NiWO4 (P2/c) | GGA-PBE | maximum Gamma-point phonon wavenumber with the LO-TO correction: 817 cm^-1
BiO(IO$_3$) (No. 29) | rev-vdW-DF2 | V/N: 14.9 A^3/atom; vs lab value: volume = 14.96 Å³/atom (296 K, diffraction)
Y-Au compound YAu$_2$ (No. 139) | PET-OMATPES (a learned potential that was trained on r²SCAN), at its own relaxed structure and not DFT's | V/N: 20.9 A^3/atom
wurtzite ZnS | PBE0 (remark: of the electrons alone, at long wavelengths) | refractive index (RI): 2.25 | birefringence δ: 0.0204; vs lab value: ZnS (wurtzite, P63mc): size of the birefringence = 0.004 (single crystal, at 1400 nm); ZnS (zincblende, F-43m): refractive index = 2.25 (at 10600 nm)